Simulation summary

LDA predicts that Ga3AlP2As2 (Pmm2) has a calculated minimum direct band gap of 1.111 eV.
HISS predicts that AlGa3P3Sb (R3m, No. 160) has a calculated minimum direct band gap of 0.982 eV and a harmonic mean of the directional hole effective masses of 0.213 m0.
HSEsol+SOC predicts that NaGeSb (P63mc) (+1% biaxial strain in the (0001) plane) has a calculated minimum direct band gap of 0.751 eV, a total energy per atom referenced to zero strain of 1.510 meV atom⁻¹ and an avg. in-plane stress (+ = tension) of 0.871 GPa.
GW (G0W0 from r²SCAN) predicts that Zn2Sn2SSe3 (R3m, No. 160) has a calculated minimum direct band gap of 1.461 eV.
LDA gives MgCaS2 (P4/mmm, No. 123) (biaxially strained by +3.6% in the (001) plane, cell otherwise fixed) a calculated minimum direct band gap of 1.972 eV.
HSE06 predicts that Fr2CsK3Br6 (C2/m) has a calculated minimum direct band gap of 5.200 eV.
r²SCAN+D3(BJ) gives Sn3SSe5 (R3) (+3.6% shear strain between [1-100] and [11-20]) a calculated minimum direct band gap of 1.027 eV. Measurements on unstrained Sn3SSe5 (alloy, P-3m1) find an optical gap of 1.41 eV (300 K, piezoreflectance).
WC gives Mg2STe (R3m, No. 160) a calculated minimum direct band gap of 1.364 eV.
HSE12s gives GaAlTe3 (Cc, No. 9) a calculated minimum direct band gap of 1.428 eV.
HSE06 gives Sr2PbO4 (strontium orthoplumbate) (Pbam, No. 55) a calculated minimum direct band gap of 2.836 eV. As measured, it has an optical gap of 1.75 eV (roughly, at room temperature, by diffuse reflectance, on a powder).
HSE06 predicts that Ga3AlP3As (Amm2) has a calculated minimum direct band gap of 2.149 eV.
WC predicts that BiNb2Na3O9 (P-3m1, No. 164) has a calculated minimum direct band gap of 2.235 eV.
r²SCANh+SOC predicts that Ruddlesden-Popper barium orthostannate (I4/mmm, No. 139) (ε_[110] = +2%, uniaxial) has a calculated minimum direct band gap of 4.509 eV.
HSE06 gives Hg2KBSe2S2 (Pmn2_1, No. 31) (at the lattice parameters of AgHg2BSe2S2) a calculated minimum direct band gap of 1.561 eV.
HSE06 predicts that GeSi7 (Cm, No. 8) (at the lattice parameters of SnSi7) has a calculated minimum direct band gap of 1.502 eV.
HISS predicts that B20 ruthenium monosilicide (ε_[001] = +3%, uniaxial) has a calculated minimum direct band gap of 1.096 eV, a total energy per atom referenced to zero strain of 9.001 meV atom⁻¹ and a uniaxial tensile stress (negative in compression) of 7.336 GPa. In the lab, unstrained RuSi (P213) shows a band gap of 0.26 eV (electrical transport).